DFT results

crystal & symmetry & case & method & remark & result & observed \\
\hline
AlCuOSe & #129 & - & HSE06 hybrid DFT & - & computed band gap 0.7 eV & - \\
HfTl2O3 & #11 & - & HSE06 hybrid DFT & - & computed band gap 2.0 eV & - \\
orthorhombic silver aluminate & - & - & G0W0 with the Bethe-Salpeter equation (from r²SCAN) & estimated for the indirect exciton, with the direct one at 2.76 eV & computed optical gap by G0W0 and the Bethe-Salpeter equation 2.49 eV & optical gap = 2.8 eV (give or take 0.1, at an unstated temperature, by diffuse reflectance, on a powder) \\
ReP3 & Pnma & (100) surface & r2SCAN meta-GGA & may be polar & surface energy 1.6 J/m2 & - \\
Cr3AgO8 & #12 & - & r2SCAN meta-GGA & - & elongation of the equilibrium shape 1.1; flatness of the equilibrium shape 1.65; share of the equilibrium shape on its main form of face 44 %; mean surface energy of the equilibrium shape 0.51 J/m²; formation energy of a 5 nm particle -1.693 eV per atom; sphericity of the equilibrium shape 0.844 & - \\
AlGa2Ti4Ge5 (116) & #119 & - & r2SCAN meta-GGA & - & surface energy 1.4 J/m2 & - \\
MoGe2 & Pnma & dilute Sb solute & r2SCAN meta-GGA & - & heat of solution of Sb 0.37 eV; heat of solution of Sb at saturation 0.37 eV; change of volume by one atom of Sb 6.8 Å³ & - \\
half-Heusler CoZrSb & #216 & - & r2SCAN meta-GGA & - & computed band gap 1.2 eV & - \\
Y4SeS2 & #166 & face: (1 0 7) & r2SCAN meta-GGA & - & surface energy of the lowest termination of (107) 0.72 J/m²; work function of the lowest termination of (107) 2.75 eV & - \\
SnBe2SiP4 & #82 & - & HSE06 hybrid DFT & - & computed least direct gap 1.92 eV & - \\
Al15InZn16O16N16 & #8 & non-spin-polarized & r²SCANh & - & volume 11 Å³/atom & - \\
Pt3V & #221 & - & r2SCAN meta-GGA & - & computed band gap 0.0 eV & - \\
Mn2Co3Al & Cmmm & (010) surface & r2SCAN meta-GGA & - & adsorption energy of H by r2SCAN -0.90 eV; adsorption energy of N by r2SCAN -1.17 eV; adsorption energy of H less that of N by r2SCAN 0.27 eV & - \\
SiAs4S8 & #216 & - & r²SCAN+rVV10 & - & net magnetic moment 0.0 μB/atom & - \\
MgBi2Te4 & #166 & - & rev-vdW-DF2 & - & formation energy -0.4 eV/atom & - \\
SnHgAg2SeS3 & #7 & neutral S vacancy & HSE06 hybrid DFT & - & change of the net moment by a vacancy 0.00 μB & - \\